RhCoZnAl [F4̄3m]
functional: MACE-MPA-0 (machine-learned potential)
shear modulus (Hill average): 83.62 GPa
Young's modulus (Hill average): 216.6 GPa
elastic constant C11: 251.2 GPa
elastic constant C12: 138.9 GPa
elastic constant C44: 109.2 GPa
Poisson's ratio (Hill average): 0.295

Rb₂CaBr₂I₂ [I4/mmm]
functional: PET-MAD-S 1.6 (machine-learned potential)
shear modulus (Hill average): 6.84 GPa
Young's modulus (Hill average): 17.66 GPa
elastic constant C11: 34.14 GPa
elastic constant C12: 6.82 GPa
elastic constant C13: 5.41 GPa
elastic constant C33: 24.54 GPa

LiBa2CuSb2 [P-6m2]
functional: PET-OMat-S (machine-learned potential)
shear modulus (Hill average): 25.12 GPa
Young's modulus (Hill average): 61.38 GPa
elastic constant C11: 76.46 GPa
elastic constant C12: 19.62 GPa
elastic constant C13: 21.76 GPa
elastic constant C33: 54.82 GPa

BaSnS₃ [Cmcm]
functional: r2SCAN
remark: doubtful: the cell is unstable against strain in DFT
shear modulus (Hill average): 28.65 GPa
Young's modulus (Hill average): 74.01 GPa
Poisson's ratio (Hill average): 0.291
longitudinal speed of sound in a polycrystal: 4.546 km/s
transverse speed of sound in a polycrystal: 2.466 km/s
elastic Debye temperature: 280.8 K

CdHfN₂ [I4₁/amd]
functional: PBEsol
shear modulus (Hill average): 92.38 GPa
Young's modulus (Hill average): 238.7 GPa
elastic constant C11: 361.0 GPa
elastic constant C12: 171.7 GPa
elastic constant C13: 138.1 GPa

SrGe3Te4 [Pm]
functional: PBEsol
shear modulus (Hill average): 19.60 GPa
Young's modulus (Hill average): 49.60 GPa
median energy of the optical transitions: 1.657 eV
Poisson's ratio (Hill average): 0.265
longitudinal speed of sound in a polycrystal: 3.211 km/s

CoCu₈ [I4/mmm]
functional: EAM (force field)
shear modulus (Hill average): 50.93 GPa
Young's modulus (Hill average): 135.6 GPa
elastic constant C11: 222.6 GPa
elastic constant C12: 63.11 GPa
elastic constant C13: 116.8 GPa
elastic constant C33: 169.1 GPa

Ca3PBrCl2 [P4/mmm]
functional: BLYP
shear modulus (Hill average): 24.03 GPa
Young's modulus (Hill average): 58.92 GPa
elastic constant C11: 75.97 GPa
elastic constant C12: 13.68 GPa
elastic constant C13: 14.72 GPa

omega-Mo
functional: EAM (force field)
remark: doubtful: it relaxed to a cell whose proportions differ from the given one's by over 8%
shear modulus (Hill average): 67.91 GPa
Young's modulus (Hill average): 175.8 GPa
elastic constant C11: 318.0 GPa
elastic constant C12: 124.6 GPa
elastic constant C13: 67.39 GPa
elastic constant C33: 189.9 GPa
observed: Mo (bcc, Im-3m): shear modulus 123 GPa, Young's modulus 325 GPa

SnTiCl₆ [Fm3̄m]
functional: SevenNet-0 (machine-learned potential)
shear modulus (Hill average): 9.65 GPa
Young's modulus (Hill average): 26.00 GPa
elastic constant C11: 63.31 GPa
elastic constant C12: 11.04 GPa
elastic constant C44: 4.20 GPa
Poisson's ratio (Hill average): 0.348

DyIrAl₂ [Cmcm]
functional: MACE-MPA-0 (machine-learned potential)
remark: not the ground state
shear modulus (Hill average): 43.51 GPa
Young's modulus (Hill average): 113.2 GPa
Poisson's ratio (Hill average): 0.301
longitudinal speed of sound in a polycrystal: 4.144 km/s
transverse speed of sound in a polycrystal: 2.212 km/s
elastic Debye temperature: 275.3 K

alpha-Sn [Fd3̄m]
functional: PET-OMat-S (machine-learned potential)
shear modulus (Hill average): 17.57 GPa
Young's modulus (Hill average): 44.93 GPa
elastic constant C11: 48.68 GPa
elastic constant C12: 26.44 GPa
elastic constant C44: 23.87 GPa
Poisson's ratio (Hill average): 0.279
observed: C11 69 GPa (semiconducting form), C12 29 GPa (diamond), C44 36.2 GPa (gray tin); Sn (I41/amd): Young's modulus 44.3 GPa (298 K), Poisson's ratio 0.36; Sn (β (tetragonal), I41/amd): shear modulus 20.6 GPa

ordered Mg₀.₂₅Cd₀.₂₅Hg₀.₅S [Pmm2], fixed MgCdHg₂Se₄ cell
functional: PET-OMAD-S (machine-learned potential)
shear modulus (Hill average): 18.26 GPa
Young's modulus (Hill average): 45.68 GPa
Poisson's ratio (Hill average): 0.251
longitudinal speed of sound in a polycrystal: 3.330 km/s
transverse speed of sound in a polycrystal: 1.920 km/s
elastic Debye temperature: 209.2 K

NaAlTiSe4 [I-4]
functional: PBEsol
shear modulus (Hill average): 4.35 GPa
Young's modulus (Hill average): 11.92 GPa
elastic constant C11: 27.78 GPa
elastic constant C12: 11.29 GPa
elastic constant C13: 12.74 GPa

CaLa₃Pt₂Si₂ [P1̄]
functional: PET-MAD-S 1.6 (machine-learned potential)
shear modulus (Hill average): 17.21 GPa
Young's modulus (Hill average): 47.10 GPa
highest zone-centre vibration of the computed cell: 256.9 cm⁻¹
energy relative to the Pm order: 4.038 meV/atom
Poisson's ratio (Hill average): 0.368
longitudinal speed of sound in a polycrystal: 3.337 km/s

ordered LiGaS₁.₅Te₀.₅ [C2]
functional: MACE-MPA-0 (machine-learned potential)
shear modulus (Hill average): 18.83 GPa
Young's modulus (Hill average): 48.09 GPa
Poisson's ratio (Hill average): 0.277
longitudinal speed of sound in a polycrystal: 4.216 km/s
transverse speed of sound in a polycrystal: 2.342 km/s
elastic Debye temperature: 273.9 K